Computed values

| Compound | Space group | Case | Functional | Result | observed |
|---|---|---|---|---|---|
| Ir1 Sb2(100) surface | P2$_{1}$/c, #14 | - | r²SCAN | ionization potential (IP) 4.8 eV | - |
| La1 Mn1 Si1 | P4/nmm, #129 | - | revTPSS | crystallographic density D$_{x}$ 6.07 g/cm^3; total density of states (TDOS) at E$_{F}$ 0.52 per eV per atom | - |
| orthorhombic Ti$_{3}$Sn | - | - | PBEsol+DMFT at 600 K with a fixed double counting, paramagnetic | PM-state E$_{gap}$ (DMFT) 0.0 eV; DFT+DMFT mass enhancement factor 1.34; DMFT Sommerfeld coefficient C$_{el}$/T per formula unit 11.0 mJ/(mol K²); maximum DMFT instantaneous local moment √⟨m_z²⟩ 1.70 μB; largest long-lived local moment of the paramagnet along a single axis from dynamical mean-field theory 0.28 μB | - |
| Co3 Si1 | P6$_{3}$/mmc, #194 | - | revTPSS | mean atomic volume 10 Å3/atom | - |
| CuSbSe | Pnma | (301) surface | r2SCAN+rVV10 | surface energy 0.5 J/m2 | - |
| Cu1 Ga1 Hf1 | P6$_{3}$/mmc, #194 | - | MS2 | magnetization M 0.0 μB/atom | - |
| P2 Sr2 Zn1 | I4/mmm, #139 | - | r²SCAN | theoretical energy band gap 0.8 eV | - |
| Bi1 In1 S2 Se1 | Pnma, #62 | - | r²SCAN | magnetization M 0.0 μB/atom | - |
| Ti5Rh | Cmcm | - | r²SCAN | mean atomic volume 17 Å3/atom | - |
| Pb2 Se1 Te1 | R-3m, #166 | - | HSE | theoretical energy band gap 1.0 eV | PbSe0.5Te0.5 (alloy, Fm-3m): band gap = 0.3 eV (300 K, optical gap) |
| Al4 Ta11 | P2/m, #10 | - | r²SCAN | formation energy from the elements -0.2 eV/atom | - |
| 2H-LiTaS$_{2}$ | - | - | r²SCAN | mean atomic volume 16 Å3/atom | - |
| Sc2NF | R-3m | - | r²SCAN | theoretical energy band gap 0.0 eV | - |
| K6 O1 S6 Si2 | P2$_{1}$/c, #14 | - | r²SCAN | K$_{0}$ 23 GPa | - |
| Cs2 Ge3 O9 Ti1 | P6$_{3}$/m, #176 | - | HSE | mean atomic volume 16 Å3/atom | volume = 15.46 Å³/atom (diffraction) |
| Ga1 K1 Te2 | I-42d, #122 | - | r2SCAN+rVV10 | ΔE (α-NaFeO$_{2}$ type − this phase) 186 meV per atom | - |